Computed values

Crystal	Space group	Case	Method	Remark	Result	experimental value
O2 Pb1 Sr1	No. 15	-	DFT-HSE06	-	theoretical least direct gap 2.16 eV; theoretical band gap with spin-orbit coupling 2.10 eV	-
spinel MnFe2O4	Fd-3m	-	r²SCAN+U	-	free path beyond which half of the heat is carried at 300 K by the Boltzmann equation in r2SCAN+U 119.4 nm; share of the heat-carrying phonons' scattering that is by four-phonon collisions at 300 K by the Boltzmann equation in r2SCAN+U 4.5 %; rise in the lattice thermal conductivity in r2SCAN+U at 300 K with one isotope of each element 0.2 %	-
Er2 Rh3 Si1	No. 166	-	r²SCAN, with independent particles	-	film's extinction coefficient k at 193 nm 2.00; film's refractive index n at 193 nm 1.65; thickness for an optical density of 3 at 193 nm 54 nm	-
Ag2 Ge1 Hg1 S2 Se2	No. 5	-	DFT-HSE06	-	theoretical band gap 1.1 eV	-
Mo1 Sc1	No. 221	-	DFT-PBEsol	-	density 6.69 g/cm³; energy above competing phases 396 meV/atom; states at Fermi level 1.84 per eV per atom	-
Ge3 Mo1 O6	No. 15	-	r²SCAN+rVV10	-	volume 15 Å³ per atom	-
Hf1 In2 O5	No. 62	-	DD-r²SCANH with spin-orbit coupling	-	excess of the least direct gap over the band gap by DD-r2SCANH 0.04 eV	-
Br12 Rh1 Tb7	No. 148	-	DFT-r2SCAN	-	lattice thermal conductivity in its best direction at 300 K by the Boltzmann equation in r2SCAN 0.58 W/(m K)	-
Na4 S5 Zn3	No. 5	-	DFT-r2SCAN	-	formation energy -1.1 eV per atom	-
Li1 Mg1 O4 V1	No. 63	-	DFT (LDA)	-	theoretical band gap 3.4 eV	band gap = 3.43 eV (powder, UV-Vis diffuse reflectance)
Fe7 Mn1	No. 47	-	r²SCAN+DMFT at 600 K with a fixed double counting, paramagnetic, with an assumed rate for phonons	-	resistivity at 600 K by DMFT 76 μΩ cm; paramagnet's Seebeck coefficient at 600 K by DMFT -1 μV/K	-
S3 Tm4	No. 65	-	DFT-r2SCAN	-	phonon-limited resistivity at 300 K along the best direction in r2SCAN, with any correction for spin-orbit coupling 38.46 μΩ cm	-
Bi4 In4 K3	No. 71	(015)-oriented surface	r²SCAN+rVV10	-	surface energy 0.4 J/m²	-
As1 Ga2 Se1	No. 123	-	DFT-r2SCAN	-	bulk modulus 77 GPa	-
MgZn3O4	Cm	-	DFT-r2SCAN	without LO-TO splitting	highest zone-center phonon frequency 552 cm⁻¹	-
LaPd4Sn12	Im-3	-	DFT-r2SCAN	-	volume 25 Å³ per atom	-
Hg3ZnS4	I-42m	wavelength: 355, thickness: 2000, diameter: 50, bias: 3, gap: HSE06, bands: semilocal	HSE06, with r²SCAN's spin-orbit correction	-	theoretical band gap in the photodiode 0.98 eV	-
Pt1 Si1 Sm1	No. 109	(110)-oriented surface	DFT-r2SCAN	-	work function 3.8 eV	-
Ag2 Cl6 Mo1	No. 148	-	r²SCAN+rVV10	-	density 4.26 g/cm³; energy above competing phases -6 meV/atom; cohesive energy 3.18 eV/atom	-
HgBeSi2N4	I-4	-	DFT-r2SCAN	-	shear modulus 116 GPa; Young's modulus 291 GPa	-
Bi1 Si2 Zr5	No. 140	-	DFT-r2SCAN	-	width of the hyperbolic range of photon energy 0.00 eV; chroma C* 3; lightness L* 73.2; redness a* -1; yellowness b* 3; least plasma energy over polarisations 2.30 eV	-
Ce3 Sn1	No. 221	(100)-oriented surface	DFT-r2SCAN	-	surface energy 0.9 J/m²	-
Cu2 In2 S6 Si1	No. 9	-	DD-r²SCANH with spin-orbit coupling	-	theoretical band gap 1.7 eV	-
Al1 In2 N3	No. 36	gap: G0W0, wavelength: 589, thickness: 500	an independent-particle absorption spectrum (r²SCAN, shifted to G0W0's gap)	-	theoretical height of the onset of absorption above the band gap 0.02 eV; refractive index at 589 nm 2.51; birefringence at 589 nm 0.002	-